Computed values

wurtzite BeTe [P63mc] | HSE06 | calculated bandgap 2.94 eV [measured: BeTe (zinc blende, F-43m): band gap 2.8 eV (300 K, indirect, optical reflection)]
laitakarite (Bi4SSe2), pressure: 1.5 GPa | HSE06+D3(BJ) | calculated bandgap 0.00 eV
B2Ga4PSb5 [P3m1, trigonal] | r2SCAN0 (remark: doubtful) | calculated bandgap 0.99 eV
GeHf2 [I4/mcm, tetragonal], -2% (001) biaxial strain | LDA | calculated bandgap 0.00 eV [measured: unstrained GeHf2 (I4/mcm): band gap 0 eV (metallic, no gap)]
AlNiSc2 [P4/mmm, tetragonal] | HSE06 | calculated bandgap 0.00 eV
B3Al2P2Sb3 [R3m] | r2SCAN+SOC | calculated bandgap 0.67 eV
AlIn2NP2 [I-4m2, tetragonal] | HISS | calculated bandgap 1.20 eV
TiNbAu [P4/nmm], at 8 GPa | r2SCAN+SOC | calculated bandgap 0.00 eV